According to r2SCAN+rVV10, orthorhombic Cs₂Pb₃S₄ in Ibam has a formation energy of -0.84 eV/atom.
At the hybrid DFT (HSE06) level, orthorhombic RhO(OH) in Pmn2₁ shows a calculated Eg (direct) of 3.24 eV.
At the DFT (r2SCAN) level, cubic Mg₃Zr₅Cu₂Cd₂ in F4̄3m (NM calculation) shows a D_calc of 5.86 g/cm³, a cohesive energy per atom of 3.69 eV/atom and a D(EF) of 0.496 per eV per atom.
According to DFT (r2SCAN), Ta2B9 in P-62m has a calculated band gap of 0.00 eV.
According to DFT (r2SCAN), hexagonal Ce₂PtSi₃ in P6/mmm (remark: the magnetic order is undecided) has a net magnetization of 0.32 μ_B/atom.
According to G0W0 with the Bethe-Salpeter equation (from r2SCAN), orthorhombic Na₂O₂ in Immm has a lowest direct excitonic transition energy from G₀W₀ and the Bethe–Salpeter equation of 3.65 eV and a calculated binding energy of the exciton associated with the optical gap of 2.57 eV.
According to DFT (r2SCAN), orthorhombic NaCuO₂ in Cmcm has a calculated band gap of 0.82 eV.
According to DFT (r2SCAN), rhombohedral Sc₂Be₃Ga in R3̄m has a bulk modulus K of 97 GPa.
According to PBE0, palmierite-type Sr₃V₂O₈ has a calculated band gap of 6.17 eV. In experiments on it, the band gap is 3.75 eV (powder, UV-vis diffuse reflectance).
At the DFT (r2SCAN) level, rhombohedral La₃Mn₂Ga₃O₁₂ in R3 shows a calculated Eg (direct) of 2.29 eV.
According to hybrid DFT (HSE06), tetragonal NaAlS₂ in I4̄2d has a calculated Eg (direct) of 4.78 eV and a D_calc of 2.08 g/cm³.
According to r2SCAN fit to orders, LiCo2FeS4 in C2 (transition: Néel) has a Weiss constant from a fit to ordered spin states of -1761 K.